Computed values

Within PBEsol, Au<sub>2</sub>C [P6<sub>3</sub>/mmc] (keeping the Au<sub>2</sub>B lattice) is found to have a lowest optical phonon at the zone centre (negative if imaginary) of -34.55 cm⁻¹. Measurements on unstrained SnSe2 (CdI2 type, P-3m1) find a smallest direct gap of 1.97 eV (single crystal, 77 K, allowed direct transitions, optical absorption edge). Within SCAN0, 1T-stannic selenide [P-3m1] (sheared by +2.25% between the [11-20] and [0001] axes) is found to have a theoretical smallest direct gap of 2.773 eV. Within PBEsol, ordered Sr<sub>0.5</sub>Ca<sub>0.5</sub>TiN<sub>2</sub> [P4mm] is found to have a lowest optical phonon at the zone centre (negative if imaginary) of 108.6 cm⁻¹. Zr3BN [R32] was studied in LAK, where its density of states within about 0.2 eV of the Fermi level equals 0.572 states/eV per atom. ordered Cd<sub>0.75</sub>Zn<sub>0.25</sub>S<sub>0.5</sub>Te<sub>0.5</sub> [R3m] was studied in PBEsol+D3(BJ), where its formation energy equals -0.43 eV per atom. Within PBEsol, Pb2GeSi7 [Imm2] (remark: without LO-TO splitting) is found to have a highest zone-center phonon frequency of 455 cm⁻¹. Within PBEsol, Pd<sub>3</sub>Ni<sub>3</sub>Ge<sub>2</sub>Si [P-62m] (remark: without LO-TO splitting) is found to have a highest zone-center phonon frequency of 397 cm⁻¹. Within r2SCAN, Ni<sub>6</sub>SnPb [Cmmm] is found to have a mean distance from Pb to its 12 nearest neighbours of 2.649 Å. Within LDA, SrZrCu2Zn2 [P-3m1] is found to have a volume of 18.5 Å³ per atom. Within MS-B86bl, TiFeCoSi [F-43m] is found to have a volume of 11.5 Å³ per atom. In experiments on CdSnF6 (R-3) at ambient pressure, the volume is 15.06 Å³/atom (diffraction). CdSnF6 [Fm-3m] (at 16 GPa) was studied in PET-OMAD-S (machine-learned potential), where its volume equals 15.8 Å³ per atom. Within PET-OMat-S (machine-learned potential), Zn<sub>5</sub>NiO<sub>6</sub> [C2/m] (remark: without LO-TO splitting) is found to have a highest zone-center phonon frequency of 487 cm⁻¹. Na<sub>2</sub>ThSb<sub>2</sub> [P-3m1] was studied in PBEsol (remark: doubtful), where its static dielectric constant equals 24.1. Within r2SCAN+D3(BJ), Ge<sub>2</sub>SnS<sub>3</sub>Se<sub>3</sub> [P3m1] is found to have a density of 4.912 g/cm³, a mean distance to the nearest neighbour of 2.531 Å, a lattice constant a of 3.586 Å, a lattice constant c of 18.13 Å and a mean distance from the Ge site to its 6 nearest neighbours of 2.529 Å. Within PET-MAD-S 1.6 (machine-learned potential), ordered K<sub>0.5</sub>Na<sub>0.5</sub>O<sub>3</sub>At [R3] is found to have a transverse speed of sound in a polycrystal of 1.795 km/s and an elastic Debye temperature of 234.7 K. cobalt diboride (CoB<sub>2</sub>) [Pmmn] was studied in HSE06 (remark: without LO-TO splitting), where its highest zone-center phonon frequency equals 783 cm⁻¹.